Calculated properties

VWN₂ (space group Imm2) was studied in MACE-MPA-0 (machine-learned potential), where its Voigt–Reuss–Hill shear modulus equals 143.6 GPa, its VRH Young's modulus equals 376.8 GPa, its ν (Hill average) equals 0.312, its isotropic aggregate V_P equals 6.731 km s⁻¹, its v_t (polycrystal) equals 3.516 km s⁻¹ and its Debye temperature (elastic) equals 555.0 K.
Within GGA-PBEsol, Ca₄Sb₂Se (space group P6̄m2) is found to have a Voigt–Reuss–Hill shear modulus of 11.21 GPa, a VRH Young's modulus of 30.41 GPa, a second-order elastic constant C11 of 53.25 GPa and a second-order elastic constant C12 of 35.46 GPa.
Within PET-OMat-S+D3(BJ) (machine-learned potential), Ga₄In₄As₃PSb₄ (space group P3m1) is found to have a Voigt–Reuss–Hill shear modulus of 26.03 GPa, a VRH Young's modulus of 66.93 GPa, a second-order elastic constant C11 of 89.90 GPa, a second-order elastic constant C12 of 38.72 GPa, a second-order elastic constant C13 of 24.57 GPa and a second-order elastic constant C33 of 112.7 GPa.
Within MACE-MPA-0 (machine-learned potential), SiGe₅N₈ (space group I4̄) is found to have a Voigt–Reuss–Hill shear modulus of 95.36 GPa, a VRH Young's modulus of 244.6 GPa, a highest Gamma-point phonon wavenumber of the calculated cell of 830.9 cm-1 and an alloy formation enthalpy from the I4̄3d parent compounds Si₃N₄ and Ge₃N₄ of 8.634 meV per atom.
ScGaO₃ (space group C2/m) was studied in MACE-MPA-0+D3(BJ) (machine-learned potential), where its Voigt–Reuss–Hill shear modulus equals 68.24 GPa and its VRH Young's modulus equals 178.4 GPa.
Within rigid-ion Morse (force field), MgSiO₃ (space group C2/m) is found to have a Voigt–Reuss–Hill shear modulus of 81.21 GPa, a VRH Young's modulus of 205.2 GPa, a ν (Hill average) of 0.264, an isotropic aggregate V_P of 8.778 km s⁻¹, a v_t (polycrystal) of 4.973 km s⁻¹ and a Debye temperature (elastic) of 760.3 K. Experiment gives MgSiO3 (Ca-poor pyroxene) a shear modulus of 76 GPa. Experiment gives MgSiO3 (Pnma) a transverse speed of sound of 6.49 km/s (polycrystal, Brillouin scattering). Experiment gives MgSiO3 (enstatite, Pbca) a Poisson's ratio of 0.22 and a Debye temperature of 731 K (298 K, from elastic constants, from room-temperature elastic moduli). Experiment gives MgSiO3 (perovskite, Pnma) a longitudinal speed of sound of 10.94 km/s (298 K, isotropic average). Experiment gives MgSiO3 (phase not stated) a Young's modulus of 90 GPa (ceramic).
Hf2SSe2Te (space group P3m1) was studied in rev-vdW-DF2, where its Voigt–Reuss–Hill shear modulus equals 22.37 GPa, its VRH Young's modulus equals 54.74 GPa, its second-order elastic constant C11 equals 106.4 GPa, its second-order elastic constant C12 equals 20.76 GPa, its second-order elastic constant C13 equals 10.36 GPa and its second-order elastic constant C33 equals 38.63 GPa.
Within SevenNet-l3i5 (machine-learned potential), InGa5As6 (space group P31m) is found to have a Voigt–Reuss–Hill shear modulus of 27.72 GPa, a VRH Young's modulus of 71.04 GPa, a second-order elastic constant C11 of 93.39 GPa, a second-order elastic constant C12 of 37.22 GPa, a second-order elastic constant C13 of 31.03 GPa and a second-order elastic constant C33 of 101.5 GPa.
In₂AlGa₅O₁₂ (space group P1) was studied in MACE-MPA-0+D3(BJ) (machine-learned potential), where its Voigt–Reuss–Hill shear modulus equals 61.66 GPa, its VRH Young's modulus equals 161.7 GPa, its highest Gamma-point phonon wavenumber of the calculated cell equals 699.8 cm-1, its alloy formation enthalpy from the Cm parent compounds InGa₃O₆ and InAl₃O₆ equals 1.270 meV per atom, its ν (Hill average) equals 0.311 and its isotropic aggregate V_P equals 6.227 km s⁻¹.
Ta₂NbAl₉ (space group C2/m) was studied in SevenNet-0 (machine-learned potential), where its Voigt–Reuss–Hill shear modulus equals 26.41 GPa and its VRH Young's modulus equals 74.13 GPa.
Within GGA-PBE, CaGa₂GeTe (space group P6₃mc) is found to have a Voigt–Reuss–Hill shear modulus of 24.69 GPa, a VRH Young's modulus of 61.29 GPa, a second-order elastic constant C11 of 81.60 GPa, a second-order elastic constant C12 of 21.96 GPa, a second-order elastic constant C13 of 20.65 GPa and a second-order elastic constant C33 of 67.09 GPa.
Within SevenNet-l3i5 (machine-learned potential), In₂Ga₂AlAs₅ (space group R3m) is found to have a Voigt–Reuss–Hill shear modulus of 26.84 GPa, a VRH Young's modulus of 69.25 GPa, a second-order elastic constant C11 of 93.39 GPa, a second-order elastic constant C12 of 36.09 GPa, a second-order elastic constant C13 of 34.18 GPa and a second-order elastic constant C33 of 99.41 GPa.
Within PET-OMat-S (machine-learned potential), Na₃In₂CoO₆ (space group C2/m) is found to have a Voigt–Reuss–Hill shear modulus of 59.92 GPa, a VRH Young's modulus of 147.2 GPa, a highest Gamma-point phonon wavenumber of the calculated cell of 485.7 cm-1, an alloy formation enthalpy from the R3̄m parent compounds NaCoO₂ and NaInO₂ of 42.71 meV per atom, a ν (Hill average) of 0.228 and an isotropic aggregate V_P of 5.676 km s⁻¹.
TaMo₃N₄ (space group P3̄m1) was studied in PET-OMAD-S (machine-learned potential), where its Voigt–Reuss–Hill shear modulus equals 199.6 GPa, its VRH Young's modulus equals 500.7 GPa, its second-order elastic constant C11 equals 549.9 GPa, its second-order elastic constant C12 equals 208.0 GPa, its second-order elastic constant C13 equals 214.5 GPa and its second-order elastic constant C33 equals 698.2 GPa.
Within GGA-PBEsol, Mg₂Hg₂SeTe₃ (space group Pm) is found to have a Voigt–Reuss–Hill shear modulus of 11.79 GPa and a VRH Young's modulus of 32.21 GPa.
Mo₂TaNbO₈ (space group Cmm2) was studied in CHGNet 0.3.0 (machine-learned potential) (remark: doubtful: it relaxed to a cell whose proportions differ from the given one's by over 8%), where its Voigt–Reuss–Hill shear modulus equals 45.50 GPa, its VRH Young's modulus equals 125.2 GPa, its highest Gamma-point phonon wavenumber of the calculated cell equals 701.6 cm-1, its alloy formation enthalpy from the P4̄21m parent compounds MoTaO₄ and MoNbO₄ equals 0.485 meV per atom, its ν (Hill average) equals 0.376 and its isotropic aggregate V_P equals 5.905 km s⁻¹.
Within PET-OMAD-S (machine-learned potential), GaAlNP (space group Cm) is found to have a Voigt–Reuss–Hill shear modulus of 59.11 GPa and a VRH Young's modulus of 151.3 GPa.
Au₃PS₃ (space group R3c) was studied in PET-MAD-S 1.6 (machine-learned potential), where its Voigt–Reuss–Hill shear modulus equals 7.40 GPa, its VRH Young's modulus equals 20.57 GPa, its second-order elastic constant C11 equals 41.93 GPa, its second-order elastic constant C12 equals 26.00 GPa, its second-order elastic constant C13 equals 27.83 GPa and its second-order elastic constant C33 equals 35.18 GPa.
Within GGA-PBEsol, SnGeSi₂O₈ (space group C2) is found to have a Voigt–Reuss–Hill shear modulus of 21.76 GPa, a VRH Young's modulus of 43.06 GPa, a highest Gamma-point phonon wavenumber of the calculated cell of 1070 cm-1 and an alloy formation enthalpy from the C2221 parent compounds SnSiO₄ and GeSiO₄ of 0.680 meV per atom.
In₃GaSe₃S₃ (space group P1) was studied in MACE-MPA-0 (machine-learned potential), where its Voigt–Reuss–Hill shear modulus equals 14.59 GPa, its VRH Young's modulus equals 40.58 GPa and its highest Gamma-point phonon wavenumber of the calculated cell equals 293.6 cm-1.
Within GGA-PBE, BaCaSn₂O₆ (space group Fm3̄m) is found to have a Voigt–Reuss–Hill shear modulus of 87.53 GPa, a VRH Young's modulus of 217.7 GPa, a highest Gamma-point phonon wavenumber of the calculated cell of 760.6 cm-1, a ν (Hill average) of 0.243, an isotropic aggregate V_P of 6.533 km s⁻¹ and a v_t (polycrystal) of 3.806 km s⁻¹.
Pb₂TeS (space group P4/mmm) was studied in GGA-PBE, where its Voigt–Reuss–Hill shear modulus equals 25.37 GPa, its VRH Young's modulus equals 63.81 GPa, its alloy formation enthalpy from the Fm3̄m parent compounds PbS and PbTe equals 83.52 meV per atom, its ν (Hill average) equals 0.258, its isotropic aggregate V_P equals 3.212 km s⁻¹ and its v_t (polycrystal) equals 1.835 km s⁻¹.
Zn₂GeSiN₄ (space group Pc) was studied in MACE-MPA-0 (machine-learned potential), where its Voigt–Reuss–Hill shear modulus equals 100.8 GPa and its VRH Young's modulus equals 254.9 GPa.
In₄Al₃GaO₁₂ (space group R3) was studied in MACE-MPA-0 (machine-learned potential), where its Voigt–Reuss–Hill shear modulus equals 86.21 GPa, its VRH Young's modulus equals 220.9 GPa, its highest Gamma-point phonon wavenumber of the calculated cell equals 643.5 cm-1, its ν (Hill average) equals 0.281, its isotropic aggregate V_P equals 6.774 km s⁻¹ and its v_t (polycrystal) equals 3.736 km s⁻¹.
Na₄MgTe₂Cl₂ (space group I4/mmm) was studied in PET-OMat-S+D3(BJ) (machine-learned potential), where its Voigt–Reuss–Hill shear modulus equals 17.97 GPa, its VRH Young's modulus equals 45.35 GPa, its second-order elastic constant C11 equals 63.23 GPa, its second-order elastic constant C12 equals 22.13 GPa, its second-order elastic constant C13 equals 15.64 GPa and its second-order elastic constant C33 equals 54.21 GPa.
Within MACE-MPA-0 (machine-learned potential), L12 Pd3Pt (space group Pm-3m) is found to have a Voigt–Reuss–Hill shear modulus of 55.96 GPa, a VRH Young's modulus of 151.7 GPa, an alloy formation energy referenced to the Fm3̄m phases of platinum and palladium of -21.95 meV per atom, a ν (Hill average) of 0.355, an isotropic aggregate V_P of 4.245 km s⁻¹ and a v_t (polycrystal) of 2.010 km s⁻¹.
Within PET-OMat-S (machine-learned potential), CoCuAl (space group F4̄3m) is found to have a Voigt–Reuss–Hill shear modulus of 3.72 GPa, a VRH Young's modulus of 11.06 GPa, a second-order elastic constant C11 of 121.3 GPa, a second-order elastic constant C12 of 119.5 GPa and a second-order elastic constant C44 of 8.59 GPa.
Within PET-OMat-S (machine-learned potential), InGaAl₂Se₅S (space group Pm) is found to have a Voigt–Reuss–Hill shear modulus of 11.51 GPa, a VRH Young's modulus of 29.67 GPa, a highest Gamma-point phonon wavenumber of the calculated cell of 410.6 cm-1, an alloy formation enthalpy from the Pm parent compounds InGaAl₂Se₆ and InGaAl₂S₆ of 13.66 meV per atom, a ν (Hill average) of 0.288 and an isotropic aggregate V_P of 3.088 km s⁻¹.
Within PET-OMAD-S+D3(BJ) (machine-learned potential), In6As3Sb2P (space group P31m) is found to have a Voigt–Reuss–Hill shear modulus of 22.03 GPa, a VRH Young's modulus of 58.30 GPa, a highest Gamma-point phonon wavenumber of the calculated cell of 323.1 cm-1, an alloy formation enthalpy from the P3m1 parent compounds In₂AsSb and In₂AsP of -5.635 meV per atom, a ν (Hill average) of 0.323 and a Vickers hardness H_V from an empirical formula of 3.327 GPa.
CsAgO (space group I4/mmm) was studied in r²SCAN+rVV10, where its Voigt–Reuss–Hill shear modulus equals 9.77 GPa, its VRH Young's modulus equals 26.11 GPa, its second-order elastic constant C11 equals 42.95 GPa, its second-order elastic constant C12 equals 18.76 GPa, its second-order elastic constant C13 equals 15.35 GPa and its second-order elastic constant C33 equals 55.25 GPa.
Within PET-MAD-S 1.6 (machine-learned potential), Zn₄SiGe₃N₈ (space group P1) is found to have a Voigt–Reuss–Hill shear modulus of 107.7 GPa, a VRH Young's modulus of 270.5 GPa, a highest Gamma-point phonon wavenumber of the calculated cell of 833.7 cm-1 and an alloy formation enthalpy from the Pna21 parent compounds ZnGeN₂ and ZnSiN₂ of 4.713 meV per atom.
Within PET-OMat-S (machine-learned potential), TaNb₅CN₂ (space group Cm) is found to have a Voigt–Reuss–Hill shear modulus of 99.57 GPa, a VRH Young's modulus of 262.2 GPa, a highest Gamma-point phonon wavenumber of the calculated cell of 642.9 cm-1, an alloy formation enthalpy from the P3̄1m parent compounds Ta₆CN₂ and Nb₆CN₂ of -0.540 meV per atom, a ν (Hill average) of 0.317 and an isotropic aggregate V_P of 6.389 km s⁻¹.